First-principles data

When Ta₂Pd (P4/nmm, tetragonal) (+1.5% shear strain between [001] and [100]) is calculated with r²SCAN (remark: without LO-TO splitting), the highest-frequency Γ mode without LO–TO splitting is 192 1/cm.
When Ta₃Ru (Fm3̄m, cubic) is calculated with HSE06 (remark: doubtful: it includes the strain energy of another functional's geometry), the total energy with respect to the P4/mmm structure is 112.0 meV atom⁻¹.
When Al₂B₃P₄Sb (R3m, rhombohedral) is calculated with r²SCAN, the electron band mass is 0.35 m₀.
We ran r²SCAN+rVV10+SOC on ordered Sn₀.₅Ge₁.₅C₃ (I4̄m2, tetragonal) and found that its formation enthalpy is 0.85 eV atom⁻¹.
We ran HSE06 on NiAl₅ (P3̄m1, trigonal) and found that its lowest optical phonon frequency at Γ (imaginary shown as negative) is 84.38 1/cm.
We ran PBEsol on Ru₄PtNi (Cmmm, orthorhombic) and found that its bulk modulus is 302 GPa.
We ran r²SCAN on Cd₄Zn₂Se₂Te₃S (P1, triclinic) (+1% biaxial strain in the (100) plane) and found that its lowest optical phonon frequency at Γ (imaginary shown as negative) is 36.14 1/cm.
We ran r²SCAN on Sn3Si4Ge7 (R3m) and found that its lowest optical phonon frequency at Γ (imaginary shown as negative) is 33.82 1/cm, its orientation-averaged phonon thermal conductivity at 300 K is 24.35 W/m·K, its κph ∥ c at 300 K is 13.80 W/m·K and its lattice thermal conductivity (κxx + κyy + κzz)/3 at 300 K with one isotope per element is 27.90 W/m·K.
When Cu₂SiS₃ (Imm2, orthorhombic) is calculated with HSEsol (remark: without LO-TO splitting), the highest-frequency Γ mode without LO–TO splitting is 585 1/cm.
We ran r²SCAN on Zr2Nb4C3 (P-3m1) (on the lattice of Ti2Nb4C3) and found that its average nearest-neighbor distance is 2.179 Å and its average of the 3 shortest interatomic distances from the Zr site is 2.251 Å.
When NaNCO (R3m) (at 5 GPa) is calculated with r²SCAN, the atomic volume is 12.1 Å³/atom. In the lab, NaNCO (R3m) at ambient pressure shows a volume of 13.93 Å³/atom (diffraction).
We ran HSE06 on BaAs₂ (P2₁/m, monoclinic) and found that its lowest optical phonon frequency at Γ (imaginary shown as negative) is 62.34 1/cm.
We ran RS-DDH on MgCd2S3 (P-3m1) (+3% biaxial strain in the (0001) plane) and found that its calculated Eg^dir is 2.532 eV.
We ran LDA on Mg₂Y₃In (P3̄m1, trigonal) and found that its N(E) within ~0.4 eV of EF is 0.863 states/eV per atom.
When In5GaP5As (P3m1) (+2% biaxial strain in the (11-20) plane, other dimensions held) is calculated with PBEsol0, the calculated Eg^dir is 1.237 eV.
When TiMo₂NbC₄ (Pmm2, orthorhombic) is calculated with PBEsol, the atomic volume is 10.3 Å³/atom.
We ran PBEsol on AlHfBi (P4/nmm, tetragonal) and found that its atomic volume is 22.6 Å³/atom.
When CaSb₂ (P2₁/m, monoclinic) is calculated with HISS (remark: doubtful: it relaxed to a cell whose proportions differ from the given one's by over 8%), the N(E) within ~0.2 eV of EF is 0.090 states/eV per atom.
We ran HISS on ordered Pt₃Si₀.₅Ge₁.₅ (C2/m, monoclinic) and found that its calculated VBM–CBM gap is 0.00 eV.
We ran PBEsol on Al₅P₃BiSb (R3m, rhombohedral) and found that its atomic volume is 24.0 Å³/atom.
We ran HSE06 on SrAgI₃Br₃ (P1, triclinic) and found that its calculated VBM–CBM gap is 0.00 eV.
When Nb₂AlC (R3m, rhombohedral) is calculated with r²SCAN+SOC (remark: doubtful: it includes the strain energy of another functional's geometry), the formation enthalpy is -0.62 eV atom⁻¹.
When ordered CsBeBr₀.₅Cl₂.₅ (Cm, monoclinic) is calculated with PBEsol, the calculated VBM–CBM gap is 5.41 eV.
When GaB₃N₄ (P4̄3m, cubic) is calculated with PBEsol, the bulk modulus is 316 GPa.